{"compound": "Cr₅Cu", "space_group": "Cmmm", "method": "SG4", "mean density of states in a window of roughly ±0.2 eV centred on EF [states/eV per atom]": 0.916}
{"compound": "1T-SiTe₂", "space_group": "P3̄m1", "system": "+1.2% biaxial strain in the (0001) plane", "method": "HSE", "mean density of states in a window of roughly ±0.2 eV centred on EF [states/eV per atom]": 0.321, "mean magnitude of the group velocity on the Fermi surface [10⁵ m/s]": 4.915}
{"compound": "CuGeAsTe", "space_group": "R3m", "system": "on the lattice of CuSiAsTe", "method": "HSE", "mean density of states in a window of roughly ±0.2 eV centred on EF [states/eV per atom]": 0.164, "mean magnitude of the group velocity on the Fermi surface [10⁵ m/s]": 4.825}
{"compound": "ScZrZn₆", "space_group": "P6̄m2", "system": "on the lattice of YZrZn6", "method": "HSE", "mean density of states in a window of roughly ±0.2 eV centred on EF [states/eV per atom]": 0.383}
{"compound": "LaPdCuZn", "space_group": "R3m", "method": "optB88-vdW", "mean density of states in a window of roughly ±0.2 eV centred on EF [states/eV per atom]": 0.578, "mean magnitude of the group velocity on the Fermi surface [10⁵ m/s]": 5.187}
{"compound": "W₂Al", "space_group": "I4/mcm", "method": "LDA", "mean density of states in a window of roughly ±0.2 eV centred on EF [states/eV per atom]": 0.613}
{"compound": "ScRhCu2", "space_group": "P4/mmm", "method": "r²SCAN", "mean density of states in a window of roughly ±0.2 eV centred on EF [states/eV per atom]": 0.188, "direction-averaged Drude plasma frequency [eV]": 3.434, "intraband plasma energy for polarisation parallel to the basal plane [eV]": 3.521, "c-axis Drude plasma frequency [eV]": 3.252, "directionally averaged resistivity–mean free path product [10⁻¹⁶ Ω m²]": 26.84, "bulk resistivity × MFP, basal plane [10⁻¹⁶ Ω m²]": 25.29}
{"compound": "Ti4Al", "space_group": "I4/m", "method": "PBEsol+SOC", "mean density of states in a window of roughly ±0.2 eV centred on EF [states/eV per atom]": 1.358}
{"compound": "TiSTe", "space_group": "P3m1", "method": "GGA-PBEsol", "mean density of states in a window of roughly ±0.2 eV centred on EF [states/eV per atom]": 0.527}
{"compound": "Ga7Al", "space_group": "Fm-3m", "method": "r²SCAN-L", "mean density of states in a window of roughly ±0.2 eV centred on EF [states/eV per atom]": 0.401}
{"compound": "HfZrCSe", "space_group": "P63mc", "system": "on the lattice of HfZrCS", "method": "GGA-PBEsol", "mean density of states in a window of roughly ±0.2 eV centred on EF [states/eV per atom]": 0.168}
{"compound": "Ti₂Ru₄IrAl₃", "space_group": "P4mm", "method": "MVS", "mean density of states in a window of roughly ±0.2 eV centred on EF [states/eV per atom]": 0.450}
{"compound": "Zr₅Ru₃", "space_group": "P4/mmm", "method": "WC", "mean density of states in a window of roughly ±0.2 eV centred on EF [states/eV per atom]": 0.726}
{"compound": "Au₂Ag", "space_group": "Immm", "method": "optB88-vdW", "mean density of states in a window of roughly ±0.2 eV centred on EF [states/eV per atom]": 0.270, "mean magnitude of the group velocity on the Fermi surface [10⁵ m/s]": 12.01}
{"compound": "BaMn₂Sb₂", "space_group": "I4/mmm", "method": "GGA-PBEsol", "remark": "not the ground state", "mean density of states in a window of roughly ±0.2 eV centred on EF [states/eV per atom]": 0.878, "electron spin polarization in an energy window around EF [%]": -39.74, "maximum site-projected spin moment [μ_B]": 3.452, "experiment": "ordered moment = 3.83 μB (tetragonal ThCr2Si2-type, single crystal, for Mn, 6 K, single-crystal neutron diffraction)"}
{"compound": "V₃Pb", "space_group": "Pm3̄n", "system": "on the lattice of V3Pt", "method": "HSE", "mean density of states in a window of roughly ±0.2 eV centred on EF [states/eV per atom]": 0.710}
{"compound": "A15 Mo3Sn", "space_group": "Pm-3n", "system": "-3% biaxial strain in the (001) plane", "method": "GGA-PBEsol", "mean density of states in a window of roughly ±0.2 eV centred on EF [states/eV per atom]": 0.581, "energy relative to the unstrained structure [meV per atom]": 47.66, "average in-plane stress (tensile positive) [GPa]": -16.57}
{"compound": "Ag4Al", "space_group": "C2/m", "method": "HSE", "mean density of states in a window of roughly ±0.2 eV centred on EF [states/eV per atom]": 0.249}
{"compound": "TaMoN", "space_group": "P4/nmm", "method": "GGA-PBEsol", "mean density of states in a window of roughly ±0.2 eV centred on EF [states/eV per atom]": 0.251, "direction-averaged Drude plasma frequency [eV]": 5.675, "intraband plasma energy for polarisation parallel to the basal plane [eV]": 6.758, "c-axis Drude plasma frequency [eV]": 2.300, "directionally averaged resistivity–mean free path product [10⁻¹⁶ Ω m²]": 12.71, "bulk resistivity × MFP, basal plane [10⁻¹⁶ Ω m²]": 9.028}
{"compound": "Mn4GaC", "space_group": "I422", "method": "MS-B86bl", "remark": "not the ground state; doubtful", "mean density of states in a window of roughly ±0.2 eV centred on EF [states/eV per atom]": 0.964}
{"compound": "BaZn₂AlSn", "space_group": "I4mm", "method": "r²SCAN+SOC", "mean density of states in a window of roughly ±0.2 eV centred on EF [states/eV per atom]": 0.330}
{"compound": "LuCo₄Ga", "space_group": "F4̄3m", "method": "mBEEF", "mean density of states in a window of roughly ±0.2 eV centred on EF [states/eV per atom]": 1.046, "electron spin polarization in an energy window around EF [%]": -52.14, "maximum site-projected spin moment [μ_B]": 1.330}
{"compound": "NbAuLi", "space_group": "Cmme", "method": "WC", "mean density of states in a window of roughly ±0.2 eV centred on EF [states/eV per atom]": 0.473}
{"compound": "Ba2NiSbO6", "space_group": "Fm-3m", "method": "r²SCAN+SOC", "mean density of states in a window of roughly ±0.2 eV centred on EF [states/eV per atom]": 0.167}